Calculated properties

MS0 gives tetragonal Cs2ScI5 (#123) a computed band gap Eg of 2.45 eV. CHGNet 0.3.0 (machine-learned potential) gives cubic AuCu (#221) (+1.2% (001) biaxial strain) an elastic strain energy of -0.096 meV/atom and an average of the two in-plane principal stresses (tension taken as positive) of -0.047 GPa. PBEsol predicts that monoclinic AgCd2GaO4 (#5) has an E − E(I-42m ordering) of 17.77 meV/atom. r2SCAN gives monoclinic ZnGa2SnN4 (#6) a volume per atom of 12.4 Å3/atom. MACE-MPA-0 (machine-learned potential) gives orthorhombic Na2Rb2TeSe (#74) a Hill shear modulus of 7.89 GPa, a Hill-averaged Young's modulus of 19.94 GPa, a Poisson's ratio (Hill) of 0.265, an aggregate compressional wave velocity VP of 2.849 km/s, a vt (polycrystal) of 1.612 km/s and a θD^el of 157.9 K. HSE06 predicts that wurtzite ZnSe (P63mc) (+3% uniaxial strain along [11-20]) has a volume per atom of 23.5 Å3/atom. Measurements on unstrained ZnSe (P63mc) find a volume of 22.39 Å³/atom (diffraction). PBEsol predicts that tetragonal Fe5Pt4Mn (#123) has a vt (polycrystal) of 2.672 km/s and a θD^el of 375.7 K. LAK predicts that tetragonal YGe2TaO8 (#119) (+3% uniaxial deformation along [001]) has a me* of 1.75 m_0. r2SCAN predicts that Ti2InN MAX phase (+1.6% (10-10) biaxial strain, out-of-plane dimension fixed) has a mean nearest-neighbour distance of 2.333 angstrom, a shortest bond length from Ti to its first coordination sphere of 2.103 angstrom and a distance from titanium to the furthest atom in its first coordination sphere of 2.118 angstrom. PET-MAD-S 1.6 (machine-learned potential) predicts that monoclinic MgAl2Nb6C3 (#8) (ordering with Cm symmetry, 33% of pairs unlike) has a volume per atom of 14.9 Å3/atom. v2-sregTM gives Zr2TiSn2Se10 (P3m1) a computed Eg^dir of 0.419 eV. RPA@r²SCAN gives orthorhombic Ca3Cu2O5 (#71) a heat of formation of -2.20 eV per atom. r²SCAN+D3(BJ)-ATM predicts that tetragonal YCu2Sn2 (#129) (-1% (001) biaxial strain) has a computed band gap Eg of 0.00 eV. r2SCAN predicts that TaSi2 (C2/m) (-3% uniaxial strain along [001]) has a mean density of states in a window of roughly ±0.2 eV centred on EF of 0.526 states/eV per atom, an elastic strain energy of 11.55 meV/atom and an axial stress under uniaxial loading (tensile positive) of -7.419 GPa. SOGGA11 predicts that monoclinic vanadium(III) bromide (#12) (spin polarisation off) has a mean density of states in a window of roughly ±0.4 eV centred on EF of 0.826 states/eV per atom. PBEsol predicts that BaMgAg2Al (I-4m2) has a heat of formation of -0.22 eV per atom. r2SCAN gives monoclinic Sr2CaB2Se6 (#12) a me* of 0.89 m_0. rev-vdW-DF2 gives InSbSeTe2 (R3m) (at 6 GPa) a volume per atom of 26.8 Å3/atom. r2SCAN predicts that cubic TiSn2TaO6 (#225) has a volume per atom of 12.7 Å3/atom. r2SCAN predicts that tetragonal V3Cr5 (#123) has a heat of formation of 0.08 eV per atom. PBEsol gives cubic carbon (#227) a Hill shear modulus of 526.0 GPa, a Hill-averaged Young's modulus of 1136 GPa, a single-crystal elastic constant C11 of 1069 GPa, a single-crystal elastic constant C12 of 141.5 GPa and a single-crystal elastic constant C44 of 572.3 GPa. As measured, C (Fd-3m) has a shear modulus of 520 GPa (diamond), a Young's modulus of 1000 GPa (diamond, 298 K), a C11 of 1076 GPa (diamond, single crystal, 293 K, ultrasonic), a C12 of 125 GPa (diamond, single crystal, 298 K, adiabatic) and a C44 of 578 GPa (diamond, single crystal, 298 K, adiabatic). MACE-MPA-0 (machine-learned potential) gives cubic FeRu7 (#225) an aggregate compressional wave velocity VP of 6.702 km/s, a vt (polycrystal) of 3.912 km/s and a θD^el of 539.3 K. WC gives orthorhombic Cs2GeClBr3 (#71) a volume per atom of 36.7 Å3/atom. HSE06 predicts that a sheet of NpSO5 (+1.2% biaxial strain in its plane) has a highest spin magnetic moment among all atomic sites of 0.787 μB.